Computed values

[DFT (PBEsol)] alpha-NaS, (10-10) face, t_film = 4.4 Å: γ_surf = 0.4 J/m2
[DFT (PBE)] RuNiAl3 in I4mm, (100) face, t_film = 6.1 Å (remark: doubtful: it includes the strain energy of another functional's geometry): γ_surf = 2.2 J/m2
[PET-OMAD-S+D3(BJ) (machine-learned potential)] NbP in I41md, (110) surface, 4.7 Å film: γ_surf = 3.1 J/m2
[PW91] Mn2NiAg in P4/mmm, (110) face, t_film = 8.1 Å (remark: doubtful: it includes the strain energy of another functional's geometry): γ_surf = 1.5 J/m2
[DFT (PBE)] fluorite SrF2 in Fm-3m, (110) surface, 12.0 Å film: γ_surf = 0.7 J/m2 [measured: SrF2 (fluorite, Fm-3m): surface energy = 0.26 J/m² (controlled cleavage)]
[PET-OMat-S (machine-learned potential)] CoCuGe2 in Pmn21, (100) surface, 5.2 Å film: γ_surf = 1.3 J/m2
[DFT (PBE)] Ga2AlP3 in Imm2, (100) face, t_film = 3.9 Å (remark: doubtful: it includes the strain energy of another functional's geometry): γ_surf = 0.7 J/m2
[PET-MAD-S 1.6 (machine-learned potential)] Cs2Te in Pnma, (001) face, t_film = 22.8 Å: γ_surf = 0.2 J/m2
[PBEsol+D3(BJ)] Cd2ZnS2Se in Imm2, (010) face, t_film = 12.1 Å (remark: doubtful: it includes the strain energy of another functional's geometry): γ_surf = 0.7 J/m2
[DFT (PBE)] Mg3ZnO4 in I4/mmm, (100) surface, 6.4 Å film: γ_surf = 0.8 J/m2
[MACE-MPA-0 (machine-learned potential)] Hf2Zr2CN3 in P-3m1, (11-20) surface, 7.9 Å film: γ_surf = 2.5 J/m2
[DFT (PBEsol)] YNi2Si2 in I4/mmm, (100) face, t_film = 7.9 Å: γ_surf = 2.0 J/m2
[DFT (PBEsol)] PdNiIn3 in P3m1, (11-20) face, t_film = 6.7 Å: γ_surf = 1.0 J/m2
[RPBE] LaNiSi in I41md, (100) surface, 10.5 Å film (remark: doubtful: it includes the strain energy of another functional's geometry): γ_surf = 1.2 J/m2
[DFT (PBEsol)] CsErSe4 in P4/nbm, (100) face, t_film = 6.1 Å (remark: not the ground state): γ_surf = 0.4 J/m2
[revPBE+D3(BJ)] Mg4PBr5 in P-62m, (10-10) surface, 20.4 Å film (remark: doubtful: it includes the strain energy of another functional's geometry): γ_surf = 0.3 J/m2
[DFT-LDA] alpha-MoSi2 in I4/mmm, (001) face, t_film = 3.9 Å (remark: doubtful: it includes the strain energy of another functional's geometry): γ_surf = 2.7 J/m2
[PET-OMat-S (machine-learned potential)] Ga2NAs in P3m1, (11-20) face, t_film = 3.6 Å: γ_surf = 0.0 J/m2
[revPBE] HfZrTiN3 in Imm2, (010) face, t_film = 6.7 Å (remark: doubtful: it includes the strain energy of another functional's geometry): γ_surf = 1.2 J/m2
[DFT (PBEsol)] FeAsS in P2_1/c, (010) face, t_film = 14.0 Å (remark: doubtful): γ_surf = 1.5 J/m2
[SevenNet-l3i5 (machine-learned potential)] orthorhombic LaTiO3, (001) face, t_film = 11.0 Å: γ_surf = 0.9 J/m2
[DFT (PBEsol)] body-centered cubic Mo, (001) face, t_film = 12.6 Å (remark: doubtful: it includes the strain energy of another functional's geometry): γ_surf = 3.6 J/m2 [measured: Mo (Im-3m): mean surface energy = 3 J/m²]
[DFT-LDA] InI in Cmcm, (001) face, t_film = 7.0 Å (remark: doubtful: it includes the strain energy of another functional's geometry): γ_surf = 0.2 J/m2
[MACE-MPA-0 (machine-learned potential)] beta-LiPb, (110) face, t_film = 9.9 Å: γ_surf = 0.4 J/m2
[DFT (PBEsol)] δ-TiN, (110) face, t_film = 5.9 Å: γ_surf = 3.0 J/m2
[r²SCAN+rVV10] Ta2MoSi6 in C222, (001) surface, 6.5 Å film (remark: doubtful: it includes the strain energy of another functional's geometry): γ_surf = 2.7 J/m2
[PET-OMAD-S (machine-learned potential)] zinc-blende ZnSe in F-43m, (110) face, t_film = 8.0 Å: γ_surf = 0.4 J/m2 [measured: surface energy = 0.6 J/m² ((110) face, fracture energy, fracture experiments)]
[PET-OMAD-S (machine-learned potential)] ZrWN2 in P-6m2, (11-20) face, t_film = 5.5 Å: γ_surf = 1.1 J/m2
[DFT (PBE)] NiSb2 in Pnnm, (010) surface, 9.6 Å film: γ_surf = 0.7 J/m2
[MACE-MPA-0 (machine-learned potential)] PrCuO2 in R-3m, (11-20) surface, 3.7 Å film: γ_surf = 0.7 J/m2
[SevenNet-0 (machine-learned potential)] PdSe2 in Pa-3, (001) face, t_film = 9.4 Å: γ_surf = 0.0 J/m2
[SevenNet-l3i5 (machine-learned potential)] HfTiO4 in Pc, (010) surface, 9.4 Å film: γ_surf = 0.9 J/m2